First-principles data

According to PBE, spinel Rh2NiS4 has a density of 5.674 g cm⁻³, an average nearest-neighbor distance of 2.249 Å, a length of lattice vector a of 9.724 Å and a mean Ni–neighbor distance (4 nearest neighbors) of 2.196 Å. Experiment gives Rh2NiS4 (Fd-3m) a = 9.71 Å (cubic spinel, ceramic, X-ray diffraction). According to PBEsol, Al4Sb3N (P-43m, No. 215) has a DOS within ~0.4 eV of E_F of 0.372 states/eV per atom. According to PET-OMAD-S (machine-learned potential), a (11-20)-oriented wurtzite gallium monoarsenide surface (P6_3mc, No. 186) (6.1 Å film) has a surface formation energy of 0.60 J/m2. Measurements on GaAs (F-43m) find a surface energy of 0.87 J/m² ((110) face, fracture energy, fracture experiments). According to PBEsol, a neutral vacant iron site in iron palladium (R-3m, No. 166) (32-atom cell) has an average outward displacement of the defect's nearest neighbors of -0.002 Å and a maximum host-atom displacement of 0.052 Å. According to r2SCAN, Fe substituting for Pt in Pt2Si3 (P63/mmc) (1 in 12) has a substitution energy of 0.89 eV. According to PBEsol, Zn3Hg3SeTe5 (P3m1, No. 156) has a length of lattice vector a of 4.378 Å and a c-axis lattice parameter of 21.76 Å. At the PBEsol level, In3AlN4 (P6_3mc, No. 186) shows a computed E_gap of 0.57 eV. At the LDA level, a (001) film of indium metal (about 11 Å thick, with Cu for the outermost In) shows a work function φ of 4.33 eV. At the rev-vdW-DF2 level, an arsenic substitutional on sulfur (site 3 of 4) in WSSe (P3m1, No. 156) (1 in 12) (remark: doubtful: it includes the strain energy of another functional's geometry) shows a substitution energy of 2.19 eV. According to PBEsol, a (10-10)-oriented NiMnTe2 surface (P-3m1, No. 164) (6.9 Å film) has a surface formation energy of 0.51 J/m2. At the PET-MAD-S 1.6 (machine-learned potential) level, InLa2Sr (Fm-3m, No. 225) shows an average volume per atom of 33.3 Å³/atom. At the PBE level, Zr7HfO16 (P1, No. 1) (remark: doubtful: it includes the strain energy of another functional's geometry) shows a mixing energy relative to HfO2 and ZrO2 in the Pbca structure of 0.012 meV per atom. According to PBEsol, a (010)-oriented NbTiHfN3 surface (Imm2, No. 44) (8.7 Å film) has a work function φ of 2.78 eV. According to PBEsol, Cr2Tl (I4/mmm) has a formation energy from the elements of 0.56 eV/atom. At the PBE level, a tantalum substitutional on tungsten in MoWO6 (P4mm, No. 99) (1 in 4) (remark: doubtful: it includes the strain energy of another functional's geometry) shows a substitution energy of -0.78 eV. According to PET-MAD-S 1.6 (machine-learned potential), Nb3Ta (Fm-3m, No. 225) has a VRH shear modulus G of 16.99 GPa, a Young's modulus (Voigt–Reuss–Hill average) of 48.51 GPa, a maximum zone-centre phonon frequency ω_max of the modelled cell of 185.6 1/cm and a mixing energy relative to Nb and Ta in the Im-3m structure of -2.844 meV per atom. At the PBEsol level, niobium subnitride (P-3m1, No. 164) shows a DOS within ~0.4 eV of E_F of 0.459 states/eV per atom. According to PET-OMAD-S (machine-learned potential), zincblende gallium mononitride has an average volume per atom of 11.4 Å³/atom. Experiment gives GaN (P63mc) a volume of 11.52 Å³/atom (diffraction). According to SevenNet-0 (machine-learned potential), BeFeCoSi (F-43m) has a lowest q = 0 optical phonon frequency ν_opt (minus sign if imaginary) of 120.4 1/cm. According to LDA, a neutral vacant lithium site in RhLi (P-6m2, No. 187) (36-atom cell, Li-rich) (remark: doubtful: it includes the strain energy of another functional's geometry) has a formation enthalpy of 1.82 eV. According to r2SCAN, a (111)-oriented zirconium surface (Fm-3m, No. 225) (10.3 Å film) has a computed E_gap of 0.00 eV. In experiments on bulk Zr (hexagonal, P63/mmc), the band gap is 0 eV (a metal, no gap). At the vdW-DF-cx level, the (11-20) surface of MoN (P63/mmc) (7.1 Å film) shows a DOS within ~0.2 eV of E_F of 0.604 states/eV per atom. According to r2SCAN+SOC, the (001) surface of IrPtSi2 (P21/m) (12.1 Å film) has a DOS within ~0.2 eV of E_F of 0.284 states/eV per atom. According to PBE, a lanthanum substitutional on yttrium in A-type yttrium sesquioxide (1 in 18) has a substitution energy of 0.48 eV.